{"compound": "Be2MnCo", "space_group": "No. 225", "system": "Ru substitutional on Co, on 1 of 8 sublattice sites", "method": "LDA", "remark": "doubtful: it includes the strain energy of another functional's geometry", "substitution energy [eV]": 0.6}
{"compound": "MnFePtNi9", "space_group": "No. 99", "method": "GGA-PBEsol", "remark": "doubtful: it includes the strain energy of another functional's geometry", "energy of mixing from Fe2PtNi9 and Mn2PtNi9 in the P4/mmm structure [meV/atom]": -0.657}
{"compound": "MoRuSi(110) surface", "space_group": "No. 216", "system": "4.1 Å slab", "method": "r²SCAN", "mean distance to the nearest neighbour [Å]": 2.366, "distance between the film's outermost nuclei [Å]": 2.104, "shortest distance between two atoms [Å]": 2.341}
{"compound": "high-pressure rhombohedral KO3Cl(11-20) surface", "system": "17.1 Å slab", "method": "HSE06@PBE", "calculated smallest direct gap [eV]": 6.869, "lab value": "bulk KO3Cl (P21/m): band gap = 8.0 eV (reflection and photoemission yield spectra)"}